Computed values

crystal & space group & case & theory & remark & result & experiment \\
\hline
Sc4Sb2AsTe & P2/m & W substituting for Sc (next to 2 As, 3 Sb and 1 Te), 1 in 16 & DFT-r2SCAN & - & a 7.048 Å; lattice parameter b 4.062 Å; c-axis length 7.042 Å; ⟨d$_{NN}$⟩ (dopant site, 6-fold coordination) 2.818 Å; change in cell volume per atom -1.404 % & - \\
HfMnIrRh & F-43m & - & BEEF-vdW & - & average DOS within approximately ±0.4 eV of the Fermi level 0.426 states/eV per atom; spin polarization near the Fermi level -19.92 %; largest local magnetic moment (spin contribution) 3.841 μB & - \\
monoclinic Y$_{3}$Pt$_{2}$Cd$_{4}$ & C2/m, no. 12 & - & DFT (LDA) & - & average DOS within approximately ±0.4 eV of the Fermi level 0.463 states/eV per atom & - \\
tetragonal Fr$_{2}$TaOCl$_{5}$ (100) & I4mm, no. 107 & d$_{slab}$ = 7.1 Å & DFT-HSE06 & - & calculated band gap 4.3 eV & - \\
monoclinic ordered Mg$_{0.4}$Zn$_{0.6}$S & C2, no. 5 & - & DFT-PBEsol & - & bulk modulus B$_{0}$ 69 GPa & - \\
monoclinic ordered PdGe$_{0.5}$Si$_{0.5}$ (100) & P2$_{1}$, no. 4 & d$_{slab}$ = 4.9 Å & DFT-HSE06 & - & average DOS within approximately ±0.2 eV of the Fermi level 0.184 states/eV per atom & - \\
orthorhombic CdZn$_{4}$S$_{3}$Te$_{2}$ (010) & Imm2, no. 44 & d$_{slab}$ = 8.1 Å & DFT (LDA) & doubtful: it includes the strain energy of another functional's geometry & E$_{surf}$ 0.5 J m-2 & - \\
Rb2NiCl5 & I4mm & (100) surface, 17.6 Å film & HISS & - & calculated band gap 2.0 eV & - \\
rhombohedral CaSn$_{2}$Bi$_{2}$ & R$\bar{3}$m, no. 166 & - & DFT-r2SCAN & - & mean atomic volume 33 A^3/atom & - \\
rhombohedral NiHgF$_{6}$ & R$\bar{3}$, no. 148 & Ni-site Ir, on 1 of 4 sublattice sites & DFT-r2SCAN & - & calculated width of the largest electronic gap close to E$_{F}$ 0.405 eV; calculated energy separation between the highest filled and lowest empty states 0.094 eV & - \\
orthorhombic Sr$_{2}$SnO$_{4}$ & Cmce, no. 64 & Sn-site Re, on 1 of 4 sublattice sites & DFT-HSE06 & - & substitution energy E$_{sub}$ 0.8 eV & - \\
Ru2NiAl2 & I4mm & (110) surface, 6.2 Å film & HSE12 & - & calculated band gap 0.0 eV & - \\
spinel Mg$_{2}$VO$_{4}$ & - & vanadium-site Li, doped with 12.5% lithium & OFR2 & - & average DOS within approximately ±0.4 eV of the Fermi level 0.261 states/eV per atom; spin polarization near the Fermi level 84.58 %; cell spin magnetic moment 3.999 μB; largest local magnetic moment (spin contribution) 0.906 μB & - \\
monoclinic Pb$_{4}$Sn$_{4}$Se$_{2}$TeS$_{5}$ & Pm, no. 6 & - & DFT-r2SCAN & - & 589 nm reflectivity 54.31 %; refractive index at 589 nm 5.189; optical constant k at λ = 589 nm 2.669; refractive index at 193 nm 0.934; optical constant k at λ = 193 nm 1.698 & - \\
tetragonal V$_{5}$Cr$_{4}$Ni (110) & P4/mmm, no. 123 & d$_{slab}$ = 8.2 Å & DFT-PBEsol & - & calculated band gap 0.0 eV & - \\
monoclinic ScCuSeS & Cm, no. 8 & - & MACE-MPA-0 (machine-learned potential) & - & bulk modulus B$_{0}$ 73 GPa & - \\
orthorhombic In$_{2}$Al$_{2}$NAs$_{3}$ & Amm2, no. 38 & neutral antisite As on the N sublattice, simulation box of 32 atoms & DFT-PBEsol & - & average DOS within approximately ±0.4 eV of the Fermi level 0.126 states/eV per atom & - \\
triclinic Zn$_{3}$Cd$_{2}$S$_{4}$Se & P1, no. 1 & - & revM11 & - & calculated band gap 7.1 eV & - \\
triclinic Hf$_{2}$Zr$_{2}$S$_{3}$Se$_{5}$ & P1, no. 1 & neutral Zr self-interstitial, simulation box of 48 atoms & r²SCAN+D3(BJ) & - & calculated width of the largest electronic gap close to E$_{F}$ 0.303 eV; calculated energy separation between the highest filled and lowest empty states 0.000 eV & - \\
lithium aluminum selenide (LiAlSe₂) & Pna2₁ & neutral V_{Se} defect (site 1 of 2), 32-atom cell & DFT-r2SCAN & - & calculated width of the largest electronic gap close to E$_{F}$ 3.089 eV; calculated energy separation between the highest filled and lowest empty states 3.089 eV & undoped LiAlSe2 (Pna21): band gap = 3.6 eV (powder, optical band gap) \\
trigonal In$_{4}$PAsSb$_{2}$ (11$\bar{2}$0) & P3m1, no. 156 & d$_{slab}$ = 6.6 Å & DFT-HSE06 & - & calculated band gap 1.4 eV & - \\
tetragonal AgZn$_{2}$AlO$_{4}$ & I$\bar{4}$2m, no. 121 & Al-site Ge, on 1 of 4 sublattice sites & DFT (LDA) & doubtful: it includes the strain energy of another functional's geometry & substitution energy E$_{sub}$ 3.5 eV & - \\
tetragonal Ba$_{2}$Mg$_{4}$Sn$_{3}$Sb & P$\bar{4}$m2, no. 115 & - & DFT-HSE06 & doubtful & average DOS within approximately ±0.4 eV of the Fermi level 0.194 states/eV per atom & - \\
Ta3Nb4Co6 & R-3m & - & PET-OMat-S (machine-learned potential) & - & mean atomic volume 14 A^3/atom & - \\